Computed values

## nickeline (NiAs) [P6₃/mmc, No. 194], (112̄0) surface plane, d_slab = 11.0 Å
DFT-PBE results
work function φ: 4.9 eV

## TiS₂ [P3̄m1, No. 164], sheet, N = 3 layers
optB88-vdW results
work function φ: 5.9 eV

## orthorhombic NiSi (001) [Pnma, No. 62], d_slab = 5.5 Å
vdW-DF-C09 results
work function φ: 4.2 eV
experimental value: NiSi (Pnma): work function = 4.82 eV

## fcc Sn (111), d_slab = 13.9 Å
DFT-PBEsol results
work function φ: 3.9 eV
experimental value: Sn (I41/amd): work function = 4.38 eV (clean surface in vacuum)

## TiHfN₂ (110) [P4/mmm, No. 123], d_slab = 4.3 Å
DFT-r2SCAN results
work function φ: 2.6 eV

## NiRuSi₄ (100) [C2/m, No. 12], d_slab = 18.6 Å
DFT-PBEsol results
work function φ: 5.0 eV

## SnCuO₂ [P4mm, No. 99], sheet, N = 3 layers
DFT (LDA) results
remark: doubtful
work function φ: 5.4 eV

## Ni₂Pt₂Co (010) [Imm2, No. 44], d_slab = 3.6 Å
DFT-PBEsol results
work function φ: 5.1 eV

## CoHfSi (110) [F4̄3m, No. 216], d_slab = 10.1 Å
DFT-PBEsol results
work function φ: 4.0 eV

## Sn₂SeSTe₂, sheet
PBE+D3(BJ) results
work function φ: 5.1 eV

## CrMo3C2N2 [P-6m2], (11-20) surface, 7.1 Å film
DFT-PBEsol results
remark: doubtful
work function φ: 4.1 eV

## HfZrS2Te2, As substituting for S (next to 2 Hf and 1 Zr) in a sheet, 1 in 12
optB88-vdW results
remark: doubtful: the k-mesh, or the interpolation on it, may be too coarse
work function φ: 5.2 eV

## Zr3Al [P63/mmc], (0001) surface, 7.5 Å film
optB86b-vdW results
work function φ: 4.1 eV

## NiTiGe (001) [Pnma, No. 62], d_slab = 10.5 Å
DFT-PBE results
work function φ: 3.9 eV

## AlP [R-3m], (0001) surface, 19.7 Å film
revTPSS results
work function φ: 4.7 eV

## GaSe (101̄0) [P6₃/mmc, No. 194], d_slab = 13.0 Å
revPBE+D3(BJ) results
work function φ: 4.7 eV
experimental value: GaSe (P-6m2): work function = 5.2 eV (ultraviolet photoemission in ultrahigh vacuum)

## ε-Ag3Sn [Pmmn], (100) surface, 4.9 Å film
DFT-PBE results
work function φ: 4.3 eV

## BaSi (001) [Cmcm, No. 63], d_slab = 16.4 Å
DFT-PBE results
work function φ: 2.4 eV

## BiNa (110) [P4/mmm, No. 123], d_slab = 14.4 Å
AM05 results
work function φ: 2.7 eV

## NiPdSi₂ (001) [P2₁/m, No. 11], d_slab = 11.7 Å
DFT-r2SCAN results
work function φ: 4.6 eV

## TiSSe [P3m1, No. 156], sheet, N = 5 layers
optB88-vdW results
remark: doubtful
work function φ: 5.6 eV

## Ca2AgZn [Amm2], (010) surface, 8.1 Å film
DFT-PBE results
work function φ: 2.1 eV

## V2HfTa2C5 [Immm], (010) surface, 8.8 Å film
DFT-r2SCAN results
work function φ: 3.6 eV

## Li3N-type Na₃N (112̄0), d_slab = 4.4 Å
RPBE+D3 results
work function φ: 2.2 eV

## Au, (111) film, thickness ~7 Å, Fe replacing the outermost Au atoms
MS2 results
work function φ: 4.5 eV

## Sn₂Ti₂S₄Te₃Se, sheet
PW91 results
remark: doubtful
work function φ: 5.6 eV

## Ni2Cu3, (001) film, about 12 Å thick ({110} on the underlying cubic axes)
DFT-PBEsol results
work function φ: 4.8 eV

## ZnIrHfCa (110) [F4̄3m, No. 216], d_slab = 7.0 Å
RPBE results
work function φ: 2.6 eV

## GaAl4, (001) film, about 12 Å thick ({311} on the underlying cubic axes), with Zn for the outermost Al
DFT-PBE results
work function φ: 4.2 eV

## Nb (111), d_slab = 4.8 Å
rev-vdW-DF2 results
work function φ: 3.9 eV
experimental value: work function = 4.36 eV (bcc, single crystal, (111) face)

## BaCr2As2 [I4/mmm], (101) surface, 3.8 Å film
DFT-PBE results
remark: not the ground state
work function φ: 3.6 eV

## SnSrP (110) [P4/nmm, No. 129], d_slab = 9.2 Å
DFT-r2SCAN results
work function φ: 3.5 eV